DFT results

According to r2SCAN, tetragonal ordered Ga0.25Al0.75N in P-4m2, #115 has a volume of 11 Å³/atom.
According to MACE-MPA-0 (machine-learned potential), orthorhombic MgCd3S3Te in Pmn2_1, #31 has a volume of 28 Å³/atom.
At the r²SCAN+rVV10 level, orthorhombic Nb5Ni in Cmmm, #65 shows a volume of 17 Å³/atom. Measurements on Nb5Ni (Fd-3m) find a volume of 16.44 Å³/atom (diffraction).
At the PBEsol level, orthorhombic ordered HgSe0.5Te0.5 in Pmn2_1, #31 shows a volume of 32 Å³/atom.
At the LDA level, rhombohedral WAl5 in R32, #155 shows a volume of 15 Å³/atom.
According to r2SCAN, tetragonal CdIn2Se4 in P-42m, #111 has a volume of 29 Å³/atom.
At the SCAN level, monoclinic MgPb2SnSe3S in Pm, #6 shows a volume of 26 Å³/atom.
According to r2SCAN, orthorhombic BaSrCo3O5 in Amm2, #38 (remark: doubtful: it relaxed to a cell whose proportions differ from the given one's by over 8%) has a volume of 14 Å³/atom.
At the PBEsol level, orthorhombic Rh2IrCu3 in Amm2, #38 shows a volume of 13 Å³/atom.
According to BEEF-vdW, KNbS2 in P63/mmc has a volume of 21 Å³/atom. Measurements on KNbS2 (P63/mmc) find a volume of 19.65 Å³/atom (diffraction).
According to PBEsol, Ti4AgC2Sb in P-6m2 has a volume of 14 Å³/atom.
At the HSE06+D3(BJ) level, Lu2PbBr2 in R-3m shows a volume of 29 Å³/atom.
According to GAM, MnNi2Zn4 in R-3m has a volume of 14 Å³/atom.
According to PBEsol, TiVN in P4/nmm has a volume of 11 Å³/atom.
According to r²SCAN+rVV10, orthorhombic BN in Fmm2, #42 (under an applied pressure of 2 GPa) has a volume of 8 Å³/atom. Measurements on BN (F-43m) at ambient pressure find a volume of 5.91 Å³/atom (diffraction).
At the LDA level, tetragonal CaGaN in P4_2/mmc, #131 shows a volume of 16 Å³/atom. As measured, CaGaN (P4/nmm) has a volume of 16.05 Å³/atom (diffraction).